Computed values

Ca2MgRhO6 (space group R-3), -1.2% biaxial strain in the (0001) plane by PBEsol (remark: not the ground state; doubtful) => energy relative to the unstrained cell 2.034 meV/atom, mean in-plane stress, positive in tension -4.100 GPa
Fe5W4Ge (space group P4/mmm, No. 123) by PBEsol => reflectance at 589 nm 58.78 %, refractive index at 193 nm 1.238
Mo5Ru4Nb (space group P4/mmm, No. 123) by r²SCAN => density 10.62 g/cm³, mean distance to the nearest neighbour 2.674 Å, lattice constant a 3.219 Å, lattice constant c 14.73 Å, mean distance from the Ru site to its 8 nearest neighbours 2.699 Å
Nb2TiSi2 (space group P4/mbm, No. 127), under biaxial strain of -2.25% in the (001) plane by SCAN+rVV10 => density of states within about 0.2 eV of the Fermi level 0.258 states/eV per atom
Cu4SrGe3 (space group P4/mmm, No. 123), cell parameters taken from SrAg4Ge3 by PBEsol => density of states within about 0.2 eV of the Fermi level 0.462 states/eV per atom
CTe2 (space group Pnma) by r²SCAN+D3(BJ) => hole mass (harmonic mean over directions) 0.620 m_e
Zr2Hf3C4N (space group R3m, No. 160) by MACE-MPA-0 (machine-learned potential) => lowest optical phonon at the zone centre (negative if imaginary) 81.69 cm⁻¹
rock salt SnSe, under biaxial strain of +2.25% in the (111) plane by rMS-RPBEl => volume 28 Å³ per atom [experiment: unstrained SnSe (Fm-3m): volume 27.27 Å³/atom (diffraction)]
CoLaBa2O6 (space group Fm-3m, No. 225), under biaxial strain of +2% in the (001) plane by HSE06 (remark: doubtful) => calculated band gap 1.3 eV
Cd3SeTe2 (space group Immm, No. 71) by GAM => density of states within about 0.4 eV of the Fermi level 0.329 states/eV per atom
La6C2InSb (space group Fm-3m, No. 225) by r²SCAN => density of states within about 0.2 eV of the Fermi level 0.474 states/eV per atom, shear modulus (Hill average) 42.82 GPa, Young's modulus (Hill average) 105.0 GPa, elastic constant C11 134.8 GPa, elastic constant C12 28.67 GPa, elastic constant C44 37.09 GPa
Ni4Pt3PdMn6 (space group P1, No. 1) by PET-OMat-S (machine-learned potential) (remark: not the ground state; without LO-TO splitting) => top optical phonon 266 cm⁻¹
Sc5SiTe4 (space group I4/m, No. 87) by HSE06 => density of states within about 0.2 eV of the Fermi level 0.499 states/eV per atom
delafossite InCuO2 by r²SCAN+rVV10 => mean electron mass 0.51 electron masses
MgMn4SeTe4 (space group R3m) by GW (G0W0@r²SCAN) => calculated band gap 1.6 eV
Cu4InAl (space group C2/m) by r²SCAN => energy of formation -0.1 eV per atom
Sr2AlTaO6 (space group P4/mmm), started as P4/mmm (form 2) by LDA (remark: doubtful: it includes the strain energy of another functional's geometry) => energy of formation -3.5 eV per atom
RbBrCl2 (space group R-3m, No. 166) by PET-OMAD-S (machine-learned potential) => shear modulus (Hill average) 4.98 GPa, Young's modulus (Hill average) 13.11 GPa, elastic constant C11 19.67 GPa, elastic constant C12 10.43 GPa, elastic constant C13 5.13 GPa, elastic constant C33 26.57 GPa
InMg4Se5 (space group I4/mmm, No. 139) by PET-OMAD-S (machine-learned potential) (remark: without LO-TO splitting) => top optical phonon 238 cm⁻¹
1T-HfTe2 (space group P-3m1), -2.4% biaxial strain in the (0001) plane by rev-vdW-DF2 => density of states within about 0.2 eV of the Fermi level 0.312 states/eV per atom, mean Fermi velocity 5.393 10⁵ m/s, energy relative to the unstrained cell 9.710 meV/atom, mean in-plane stress, positive in tension -2.057 GPa
NiZr2HfSi4 (space group Pm, No. 6) by PBEsol => volume 16 Å³ per atom
PbAg4GeS6 (space group Cm, No. 8), at 8 GPa by PET-OMAD-S (machine-learned potential) => volume 18 Å³ per atom
Ti7ZrN4 (space group Amm2, No. 38) by PBEsol => calculated band gap 0.0 eV
AgCuHgGeSe4 (space group Ama2), +1.2% uniaxial strain along [100] by HSE06 => calculated band gap 0.0 eV